DFT results

With LDA, we obtain for rhombohedral Mg2LaTaO6 in R3 a theoretical minimum direct band gap of 4.264 eV.
Calculations on FeSi-type RuGe with MN15-L yield a theoretical minimum direct band gap of 0.295 eV. Measurements on RuGe (P213) find a band gap of 0.15 eV (B20 cubic, ceramic, electrical resistivity).
Calculations on Na2Ta2Se3S in P3m1 (-1% biaxial strain in the (0001) plane) with B1WC yield a theoretical minimum direct band gap of 2.006 eV.
With rev-vdW-DF2, we obtain for monoclinic C10H9BrClNO2 in P2_1 (P = 4 GPa) a theoretical minimum direct band gap of 3.637 eV.
With r2SCAN+rVV10, we obtain for triclinic C20H16Br2 in P-1 (remark: doubtful: the cell isn't fully relaxed) a theoretical minimum direct band gap of 3.383 eV.
With LDA, we obtain for GaInAl2N4 in C2/m a theoretical minimum direct band gap of 1.989 eV.
Calculations on RbSc5Te8 in C2/m (+2% uniaxial strain along [100]) with r2SCAN0 yield a theoretical minimum direct band gap of 2.173 eV.
With r2SCAN+rVV10, we obtain for monoclinic C16H6N4O4 in P2_1 a theoretical minimum direct band gap of 1.546 eV.
With HSE06, we obtain for stannite-type Cu2ZnGeTe4 (+1.12% shear, axes [001] and [100]) a theoretical minimum direct band gap of 0.484 eV.
Calculations on δ-vanadium oxyphosphate (+2% axial strain in the [001] direction) with DD-r2SCANH yield a theoretical minimum direct band gap of 4.501 eV.
With LDA, we obtain for monoclinic ordered Bi2S1.5Te1.5 in Cm a theoretical minimum direct band gap of 0.382 eV. As measured, Bi2S1.5Te1.5 (alloy, R-3m) has a band gap of 0.2 eV (ARPES at 10-80 K).
Calculations on Na2HPSe4 in P1 (on the lattice of Cu2HPSe4) with HSE06 yield a theoretical minimum direct band gap of 2.630 eV.
Calculations on tetragonal Li2ZnGeS4 in I-42m with HSE06 yield a theoretical minimum direct band gap of 3.450 eV. Experimentally, Li2ZnGeS4 (β, monoclinic, Pc) has a band gap of 3.49 eV.
With GLLB-SC, we obtain for a sheet of YTeCl a theoretical minimum direct band gap of 3.825 eV.
With HSE06, we obtain for triclinic ordered Ba0.5Sr0.5In2O4 in P1 a theoretical minimum direct band gap of 2.743 eV.
Calculations on triclinic C18H22As2O4 in P-1 with MS2 yield a theoretical minimum direct band gap of 2.978 eV.